[PET-OMAD-S (machine-learned potential)] monoclinic C3 Ta2 Zr1 in C2/m, No. 12: volume = 11 Å³ per atom
[PET-OMat-S (machine-learned potential)] orthorhombic Ta1 W3 in Ama2, No. 40, +2.25% uniaxial strain along [001]: volume = 17 Å³ per atom
[PBE+D3(BJ)] GaP in P63/mmc: volume = 17 Å³ per atom [experimental value: GaP (F-43m): volume 20.24 Å³/atom (diffraction)]
[PBE] wurtzite beryllium telluride in P63mc, No. 186, -2.4% biaxial strain in the (0001) plane: volume = 22 Å³ per atom
[r2SCAN] trigonal Hf1 Mo3 N4 in P-3m1, No. 164, -4.5% biaxial strain in the (0001) plane: volume = 10 Å³ per atom
[PBE+U] orthorhombic Co1 Cr1 Ni1 O4 in Imma, No. 74: volume = 10 Å³ per atom
[LDA] tetragonal Ge2 Si1 in I-4m2, No. 119, +1% biaxial strain in the (001) plane: volume = 22 Å³ per atom
[r2SCAN] cubic Ni1 Si2 in Fm-3m, No. 225: volume = 13 Å³ per atom [experimental value: volume 13.17 Å³/atom (diffraction)]
[PBEsol] hexagonal Al3 C5 Hf3 in P63/mmc, No. 194: volume = 12 Å³ per atom
[PBEsol] trigonal Bi2 Ca1 Pb2 in P-3m1, No. 164: volume = 35 Å³ per atom
[GFN1-xTB (tight binding)] ZrSSe in P-3m1 (remark: doubtful: it relaxed to a cell whose proportions differ from the given one's by over 8%): volume = 23 Å³ per atom
[SevenNet-l3i5 (machine-learned potential)] LiNbO3-type zinc tin trioxide in R3c, No. 161: volume = 12 Å³ per atom
[rev-vdW-DF2] MnTe2 in P63/mmc: volume = 25 Å³ per atom [experimental value: MnTe2 (Pa-3): volume 27.89 Å³/atom (diffraction)]
[PET-OMat-S (machine-learned potential)] Ruddlesden–Popper Sr3Ti2O7 in I4/mmm, No. 139, -1.6% uniaxial strain along [110]: volume = 13 Å³ per atom [experimental value: unstrained Sr3Ti2O7 (I4/mmm): volume 12.92 Å³/atom (diffraction)]
[PET-MAD-S 1.6 (machine-learned potential)] rhombohedral As2 Ga1 In4 N3 in R3m, No. 160: volume = 19 Å³ per atom
[GFN1-xTB (tight binding)] orthorhombic B7 N8 Sc1 in Amm2, No. 38: volume = 9 Å³ per atom
[LDA] W3Ag in P2/m: volume = 16 Å³ per atom
[PBEsol] NbTaC2 in P4/mmm: volume = 11 Å³ per atom
[r2SCAN] tetragonal Ge2 Ru2 Th1 in I4/mmm, No. 139, +1.6% uniaxial strain along [110]: volume = 18 Å³ per atom
[PBEsol] orthorhombic C1 N3 V2 W2 in Pmm2, No. 25, +2% biaxial strain in the (001) plane: volume = 10 Å³ per atom
[PBEsol] cubic barium metatitanate in Pm-3m, No. 221, -0.5% uniaxial strain along [110]: volume = 12 Å³ per atom [experimental value: unstrained BaTiO3 (Pm-3m): volume 13.61 Å³/atom (diffraction)]
[r2SCAN] orthorhombic Be3 Hg1 S2 Se2 in Pmm2, No. 25, +2% biaxial strain in the (010) plane: volume = 19 Å³ per atom
[optB88-vdW] rhombohedral Ag1 Cr1 Se1 Te1 in R3m, No. 160, -1.5% biaxial strain in the (0001) plane: volume = 27 Å³ per atom
[LDA] tetragonal Bi2 Cd1 Cu2 O8 Sr2 in I4/mmm, No. 139: volume = 14 Å³ per atom
[r2SCAN] pyrite-type platinum dibismuthide: volume = 26 Å³ per atom [experimental value: volume 25.08 Å³/atom (diffraction)]
[PBEsol] Ba2SrTi3O9 in Cmmm, +1% biaxial strain in the (001) plane: volume = 12 Å³ per atom
[PET-OMat-S (machine-learned potential)] orthorhombic Ge1 Li6 Ni6 Sn1 Zn2 in Fmm2, No. 42: volume = 12 Å³ per atom
[Stillinger-Weber (force field)] trigonal Hg1 S6 Zn5 in P3m1, No. 156: volume = 21 Å³ per atom
[LDA] monoclinic Hf1 Ni2 Si4 Zr1 in Pm, No. 6, -1.5% biaxial strain in the (001) plane: volume = 13 Å³ per atom
[PBEsol] cubic Fe1 Ni2 O4 in Fd-3m, No. 227, +1% biaxial strain in the (001) plane (remark: doubtful): volume = 9 Å³ per atom
[PBE] Nb3RuCN2 in I4mm, at 6 GPa: volume = 12 Å³ per atom
[PET-MAD-S 1.6+D3(BJ) (machine-learned potential)] tetragonal Hf1 O6 Sr2 Ti1 in P4/mmm, No. 123: volume = 13 Å³ per atom